Simulation summary

1. CoPd4In3 in P2/m, biaxially strained by +1.6% in the (001) plane: PET-OMat-S (machine-learned potential) atomic volume 17 Å3/atom
2. wurtz-stannite Ag2HgGeS4: MACE-MPA-0 (machine-learned potential) (remark: without LO-TO splitting) ω_max(Γ) 338 cm^-1
3. Nb in Cccm: DFT-LDA density of states N(E) averaged over approximately E_F ± 0.2 eV 1.068 states/eV per atom
4. C26H12Se8 in P-1: HSE06+D3(BJ) atomic volume 13 Å3/atom
5. TaMoSi3C5 in P3m1: DFT (PBEsol) atomic volume 11 Å3/atom
6. W2TiSiC4 in P3m1: HSE06 hybrid DFT density of states N(E) averaged over approximately E_F ± 0.2 eV 0.359 states/eV per atom
7. LuCu2As2 in P-3m1: MACE-MPA-0 (machine-learned potential) bulk modulus K 99 GPa
8. Na2CO3 in P63/mmc, -1.5% biaxial strain in the (0001) plane: BEEF-vdW computed band gap E_g 3.3 eV
9. L10 CoPt, ε_[001] = +0.5%, uniaxial: r2SCAN meta-GGA atomic volume 13 Å3/atom [expt.: unstrained CoPt (P4/mmm): volume = 13.34 Å³/atom (diffraction)]
10. CdHgZn4S6 in P3m1: DFT (PBEsol) atomic volume 21 Å3/atom
11. W3Au in Pm-3n: AM05 E_form 0.3 eV atom⁻¹
12. 1T-PdSe2, ε_[0001] = +1.2%, uniaxial: HSE06 hybrid DFT density of states N(E) averaged over approximately E_F ± 0.2 eV 0.292 states/eV per atom, average electron speed at the Fermi level 4.765 10⁵ m/s
13. B8 BeSe, at a pressure of 8 GPa: evGW0@r2SCAN computed band gap E_g 1.0 eV [expt.: BeSe (F-43m) at ambient pressure: band gap = 4.0 eV]
14. Mo6IrRh in Pm-3: HSE06 hybrid DFT computed band gap E_g 0.0 eV
15. Pb2CaB6O12 in R-3: r2SCAN meta-GGA atomic volume 12 Å3/atom
16. wurtzite InAs, ε_[0001] = +3%, uniaxial: PET-MAD-S 1.6 (machine-learned potential) atomic volume 29 Å3/atom [expt.: unstrained InAs (F-43m): volume = 27.79 Å³/atom (diffraction)]
17. WTa2Si2C5 in R3m, on the lattice of WTi2Si2C5: r2SCAN meta-GGA computed band gap E_g 0.0 eV
18. Mn3CdO4 in R-3m: DFT (PBEsol) magnetic moment 0.0 Bohr magnetons per atom
19. MnPd11 in Immm, spins ferromagnetic: DFT-LDA (remark: doubtful: it includes the strain energy of another functional's geometry) E_form 0.0 eV atom⁻¹
20. BaSrInVO6 in F-43m: DFT (PBEsol) CBM effective mass 2.06 m0
21. Mg2ZrCu in P4/mmm: RPA@r2SCAN energy difference ΔE with respect to the I4/mmm phase 82.50 meV/atom
22. C4H12Cl2CoN20 in P4nc: TASK magnetic moment 0.0 Bohr magnetons per atom
23. TiNi3SiGe in P-6m2, at 2 GPa: HSE06 hybrid DFT computed band gap E_g 0.0 eV
24. YF3 in Pmmn: HSE06 hybrid DFT computed lowest direct band-gap energy E_dir 9.173 eV